{"compound": "Hg2MgSTe2", "space_group": "I-4m2", "system": "-1% isotropic strain within the (110) plane", "method": "DFT-HSE06", "cell length a [angstrom]": 4.490, "c-axis lattice parameter [angstrom]": 18.64, "density [g/cm3]": 6.302, "average nearest-neighbor distance ⟨dNN⟩ [angstrom]": 2.694, "min. S–1NN distance [angstrom]": 2.620, "longest S–X distance (X = first-shell neighbor) [angstrom]": 2.620}
{"compound": "Fe2Pt3Ni2", "space_group": "Cm", "system": "-1% isotropic strain within the (010) plane", "method": "DFT-r2SCAN", "average DOS within approximately ±0.2 eV of the Fermi level [states/eV per atom]": 0.777, "near-EF spin polarization [%]": -57.68, "largest atomic spin magnetic moment [μB]": 3.156}
{"compound": "CeMnNiGe2", "space_group": "I-4m2", "method": "MS-PBEl", "remark": "doubtful: the average over energy may be far from the value at the Fermi level itself, and can even change the other way", "average DOS within approximately ±0.2 eV of the Fermi level [states/eV per atom]": 1.232, "near-EF spin polarization [%]": 55.66}
{"compound": "C50H48N6S2", "space_group": "P-1", "method": "r²SCAN+D3(BJ)", "remark": "doubtful: the cell isn't fully relaxed", "formation enthalpy [eV/atom]": -0.01}
{"compound": "Ru", "system": "shear strain of +3.38% between the [1-100] and [0001] directions", "method": "PBEsol+DMFT", "highest long-lived on-site d-electron moment in the paramagnetic (PM) phase [μB]": 0.052, "largest instantaneous d-shell moment m_inst [μB]": 1.585, "quasiparticle mass enhancement": 1.185}
{"compound": "SrAu2GeS2Se2", "space_group": "P2_12_12", "method": "mBEEF", "harmonic mean of the directional hole effective masses [m0]": 0.718}
{"compound": "UWN4", "space_group": "P4/mmm", "system": "+1% isotropic strain within the (001) plane", "method": "DFT-r2SCAN", "frequency of the lowest Γ-point optical mode (negative values denote imaginary frequencies) [1/cm]": -471.3}
{"compound": "Zn2Hg2SeTe3", "space_group": "Cm", "method": "MACE-MPA-0 (machine-learned potential)", "frequency of the lowest Γ-point optical mode (negative values denote imaginary frequencies) [1/cm]": 21.60}
{"compound": "Ti4VC2N3", "space_group": "R3m", "method": "DFT-r2SCAN", "reflectivity at 589 nm [%]": 44.26, "optical constant n at 589 nm": 2.012, "imaginary refractive index (589 nm)": 2.317, "optical constant n at 193 nm": 2.055, "imaginary refractive index (193 nm)": 2.047}
{"compound": "NbRu2Al", "space_group": "P4/mmm", "method": "AM05", "remark": "without LO-TO splitting", "ω_max(Γ) [1/cm]": 377}
{"compound": "MoCo4Al5", "space_group": "P4/mmm", "method": "MACE-MPA-0 (machine-learned potential)", "formation enthalpy [eV/atom]": -0.49}
{"compound": "rocksaline MgMoN2", "method": "PET-OMAD-S (machine-learned potential)", "volume per atom [Å^3/atom]": 9.6, "measured": "volume 9.68 Å³/atom (298 K, diffraction)"}